Simulation summary

We ran DFT (r2SCAN) on NaYbSe$_{2}$ [R-3m] and found that its volume is 25.1 Å³/atom. In experiments on it, the volume is 24.67 Å³/atom (298 K, diffraction). We ran DFT (r2SCAN) on Sr3Ca12Ag [P4/mmm] and found that its volume is 42.7 Å³/atom. When Fr2YbF4 [I4/mmm] is calculated with DFT (r2SCAN), the volume is 23.2 Å³/atom. When MgAgAu$_{14}$ [P4/mmm] is calculated with DFT (r2SCAN), the volume is 17.4 Å³/atom. We ran r2SCAN+rVV10 on Li$_{2}$NpBr$_{6}$ [P-31c] and found that its volume is 28.1 Å³/atom. When C13H12Cl2N4OS [P-1] is calculated with r2SCAN+rVV10, the volume is 10.4 Å³/atom. When Ba$_{3}$Ag$_{4}$Ga$_{4}$ [Immm] is calculated with DFT (r2SCAN), the volume is 26.8 Å³/atom. When Ca$_{5}$Mg$_{19}$Si$_{12}$ [P-62m] is calculated with DFT (r2SCAN), the volume is 21.3 Å³/atom.